Computed values

Au3Al (P4/mmm) | optPBE-vdW | wavenumber of the lowest-lying optical phonon at the Brillouin zone centre (negative if imaginary) 10.87 cm^-1
ordered NbTe1.25S0.75 (Cm) | rVV10 | volume per atom 25 Å^3/atom
KIn2Cu3P2 (R-3m) | PET-OMAD-S (machine-learned potential) (remark: without LO-TO splitting) | highest phonon wavenumber at q = 0 (without LO–TO splitting) 354 cm^-1
Sc2MoO6 (I-42m) | DFT (r2SCAN) | hole effective mass (harmonic mean over directions) 1.924 m0
Rb2CdO2 (I4/mmm) | TM | volume per atom 24 Å^3/atom
ordered CsMg0.5Cd0.5As (P-4m2) | PET-OMAD-S (machine-learned potential) (remark: without LO-TO splitting) | highest phonon wavenumber at q = 0 (without LO–TO splitting) 246 cm^-1
W2AlSb3 (P-4m2) | MACE-MPA-0 (machine-learned potential) (remark: without LO-TO splitting) | highest phonon wavenumber at q = 0 (without LO–TO splitting) 305 cm^-1
TaAu3Al2 (P4/mmm) | revTPSS | average DOS within approximately ±0.2 eV of the Fermi level 0.322 states/eV per atom
Pb2CdSnS4 (R3m), on the lattice of Pb2CdSnSe4 | DFT (PBEsol) (remark: doubtful: a control may not isolate what it is meant to, or may not be quite as described) | mean NN distance 2.817 angstrom
AlAsO4 (P21) | DFT (r2SCAN) | E_form -2.2 eV atom⁻¹ [measured: AlAsO4 (P3121): formation enthalpy = -1431.1 kJ/mol (298.15 K)]
CaAsN (P21/m) | rev-vdW-DF2 | wavenumber of the lowest-lying optical phonon at the Brillouin zone centre (negative if imaginary) 83.68 cm^-1
ordered In1.5Al0.5NSb (Pmm2) | DFT (PBEsol) | calculated band-gap energy 0.0 eV
BaMgIn3 (I-4m2) | rSCAN (remark: doubtful: it includes the strain energy of another functional's geometry) | E_form -0.5 eV atom⁻¹
Pb4SnSTe4 (R-3m) | DFT (PBEsol) (remark: doubtful: the gap is so narrow that the bands may be inverted) | hole effective mass (harmonic mean over directions) 0.102 m0
LaY2InN (P4/mmm) | DFT (r2SCAN) | E_form -1.1 eV atom⁻¹
LiRh (P-6m2) | HISS (remark: without LO-TO splitting) | highest phonon wavenumber at q = 0 (without LO–TO splitting) 422 cm^-1
In4Al2PSb5 (P3m1) | r2SCAN+rVV10 | volume per atom 31 Å^3/atom
MnW5Si2 (P-4m2) | hybrid DFT (HSE06) | volume per atom 14 Å^3/atom
Co2FeAl (Fm-3m), -1.2% uniaxial strain along [001] | DFT (PBEsol) | average DOS within approximately ±0.2 eV of the Fermi level 0.283 states/eV per atom | average band velocity magnitude at EF 5.961 10⁵ m/s | spin polarization around the Fermi energy 53.08 % | maximum atom-resolved spin moment 2.725 μ_B | strain-induced change in total energy 0.855 meV per atom | uniaxial tensile stress (negative in compression) -2.152 GPa [measured: CoFe0.5Al0.5 (Pm-3m): ordered moment = 2.68 μB (film, 10 nm, for Fe, 300 K, XMCD sum rules)]
Cd3ZnSe4 (R3m) | hybrid DFT (HSE06) | volume per atom 27 Å^3/atom
Zr2Co2Ag (Immm), +0.75% biaxial strain in the (001) plane | DFT (r2SCAN) | total magnetic moment per atom 0.2 μB per atom
HfV2O4 (I41/amd) | DFT (r2SCAN) | E_form -2.9 eV atom⁻¹
InGa4PAs4 (R3m), +1.5% biaxial strain in the (0001) plane | DFT (r2SCAN) (remark: without LO-TO splitting) | highest phonon wavenumber at q = 0 (without LO–TO splitting) 359 cm^-1
tetragonal scheelite BiVO4 (I41/a), -1.5% biaxial strain in the (110) plane | HISS | calculated band-gap energy 3.7 eV